Computed values

compound & space group & method & remark & result & experimental value \\
\hline
Tl₆SeI₄ & P4/mnc & PBE0 & - & energy of formation -0.7 eV per atom & formation enthalpy -609.7 kJ/mol (298 K, EMF) \\
RbClO₃ & R3m & HSEsol & - & computed band gap 7.0 eV & - \\
KI & Fm-3m & PBE+D3 & - & TO phonon at Γ 105 cm⁻¹ & zone-centre TO phonon 98 cm⁻¹ (infrared absorption) \\
L12 TaRh3 & Pm-3m & HSE06, corrected for spin-orbit coupling & - & energy of formation -0.8 eV per atom & - \\
orthorhombic CsPbBr3 & Pnma & optB88-vdW, Reuss's bound, as under hydrostatic pressure & it relaxed far from the starting structure & bulk modulus 16 GPa & bulk modulus 15 GPa (orange 3D perovskite, single crystal, high-pressure single-crystal XRD) \\
orthorhombic CaZrO₃ & - & GGA-PBEsol & - & isotropic shear modulus 90.3 GPa; isotropic Young's modulus 228 GPa; isotropic Poisson's ratio 0.263; elastic constant C11 305 GPa; elastic constant C12 89.3 GPa; elastic constant C13 117 GPa & Young's modulus 180 GPa (ceramic) \\
zincblende CdS & F-43m & optB86b-vdW & - & elastic constant C33 70.2 GPa; elastic constant C44 23.6 GPa; elastic constant C66 23.6 GPa & - \\
wurtzite BeO & P6₃mc & MS2 & - & bulk modulus 225 GPa & bulk modulus 224 GPa (room temperature or extrapolated to static limit) \\